Simulation summary

LDA run on ordered PtPdGe0.5Si1.5 (space group Pm) finished: density of states within about 0.2 eV of the Fermi level = 0.258 states/eV per atom
PBE+U run on Sr4CrMo2O12 (space group P1) finished: volume = 13.7 Å³ per atom
PBE run on rhombohedral lanthanum gallium oxide, -0.75% uniaxial strain along [0001] (remark: doubtful) finished: hole mass (harmonic mean over directions) = 1.336 m_e
PBE run on BiPbMnBa (space group Imm2), +3.6% uniaxial strain along [001] finished: volume = 33.4 Å³ per atom
r²SCAN run on TaAg2AsO6 (space group R-3) finished: volume = 10.9 Å³ per atom
PBEsol run on ordered Zr0.25Ti0.75O2 (space group C222), +3% uniaxial strain along [001] finished: calculated band gap = 2.14 eV
PET-OMAD-S (machine-learned potential) run on scheelite SrWO4 (space group I41/a) finished: volume = 14.4 Å³ per atom
PBEsol run on SnHfSrBaO6 (space group Pmmm), +1.6% uniaxial strain along [010], other dimensions held finished: mean electron mass = 0.34 electron masses
PBE run on ordered Sc0.75In0.25N (space group C2/m), -0.5% biaxial strain in the (001) plane finished: longest distance from N to its first shell of neighbours = 2.352 Å, strain normal to the (001) plane = 0.338 %
revPBE+D3(BJ) run on magnesium metagermanate (MgGeO3) (space group P4mm), at 1 GPa finished: calculated band gap = 1.51 eV [measured: MgGeO3 (Pbca) at ambient pressure: optical gap = 5.68 eV (polycrystal, 295 K, diffuse reflectance)]
LDA run on In2GaP3 (space group Cm), -1.5% biaxial strain in the (001) plane, other dimensions held finished: mean electron mass = 0.08 electron masses
optB88-vdW run on NbFeLiO4 (space group Imma) (remark: doubtful: the run may have ended in a false, metastable or unconverged electronic or spin state) finished: net moment = 0.23 μB per atom
SevenNet-0 (machine-learned potential) run on AlCu2ScO4 (space group P312) finished: elastic constant C44 = 26.57 GPa, Poisson's ratio (Hill average) = 0.329, longitudinal speed of sound in a polycrystal = 6.657 km/s, transverse speed of sound in a polycrystal = 3.358 km/s, elastic Debye temperature = 494.8 K
PBE+U run on TiFeInO4 (space group Imma) finished: energy of formation = -2.31 eV per atom
vdW-DF run on BiFeO3 (space group P4mm), -1.6% biaxial strain in the (001) plane finished: net moment = 0.00 μB per atom [measured: BiFeO3 (perovskite): saturation moment per atom = 0.01 μB (in a saturating field, 5 K, weak ferromagnetism of canted antiferromagnet, epitaxial film, SQUID magnetometry)]
r²SCAN run on safflorite (cobalt diarsenide) (space group Pnnm) (remark: doubtful: it includes the strain energy of another functional's geometry) finished: energy of formation = -0.29 eV per atom [measured: formation enthalpy = -22 kcal/mol (marcasite, 298 K)]
PET-OMat-S (machine-learned potential) run on half-Heusler lithium zinc phosphide, -0.5% uniaxial strain along [001] finished: energy relative to the unstrained cell = 0.142 meV/atom, uniaxial stress, positive in tension = -0.584 GPa
PBE run on lithium iron dioxide (LiFeO2) (space group P6_3mc) (remark: not the ground state) finished: spin polarisation near the Fermi level = 14.04 %, largest spin moment on one atom = 3.842 μB [measured: LiFeO2 (tetragonal, I41/amd): ordered moment = 4.5 μB (for Fe, 77 K)]
PBEsol run on Cu3PS2Se2 (space group C2) finished: shortest distance from Se to its first shell of neighbours = 2.277 Å, longest distance from Se to its first shell of neighbours = 2.414 Å
PBE run on Li4AlGa3O8 (space group P-3m1) finished: hole mass (harmonic mean over directions) = 1.403 m_e
PBE+D3(BJ) run on H3ScO3 (space group P21/c) finished: calculated band gap = 4.91 eV
PBEsol run on As2Sn2O7 (space group Fd-3m) finished: elastic constant C44 = 60.93 GPa, Poisson's ratio (Hill average) = 0.306, longitudinal speed of sound in a polycrystal = 6.614 km/s, transverse speed of sound in a polycrystal = 3.496 km/s, elastic Debye temperature = 506.0 K
AM05 run on ordered ZrPCl0.5Br0.5, free-standing 2D crystal (remark: doubtful) finished: electron affinity = 3.86 eV
rev-vdW-DF2 run on Mo4S5Se3 (space group P3m1), -2% biaxial strain in the (0001) plane finished: volume = 18.2 Å³ per atom